intermetallic FePtNi<sub>2</sub> (No. 47) by SevenNet-l3i5 (machine-learned potential) → average volume per atom 12 Å³ per atom
sodium zinc germanide Na<sub>6</sub>ZnGe<sub>2</sub> (No. 12) by PBEsol → average volume per atom 25 Å³ per atom
Ge1 Mo1 Si1 (No. 65) by PET-MAD-S 1.6 (machine-learned potential) → average volume per atom 14 Å³ per atom
zirconium molybdenum oxide ZrMo<sub>2</sub>O<sub>8</sub> (No. 164) by MACE-MPA-0+D3(BJ) (machine-learned potential) → average volume per atom 17 Å³ per atom; vs measured: ZrMo2O8 (C2/c): volume = 13.00 Å³/atom (diffraction)
Ge1 Se8 Sn3 (No. 164) by PBE+D3(BJ) → average volume per atom 25 Å³ per atom
wurtzite CdTe by r2SCAN → average volume per atom 35 Å³ per atom; vs measured: CdTe (F-43m): volume = 34.01 Å³/atom (diffraction)
Ge1 Si2 Sn1 (No. 6) by GFN1-xTB (tight binding) → average volume per atom 25 Å³ per atom
intermetallic Ni<sub>3</sub>Cu (No. 139) by SevenNet-l3i5 (machine-learned potential) → average volume per atom 11 Å³ per atom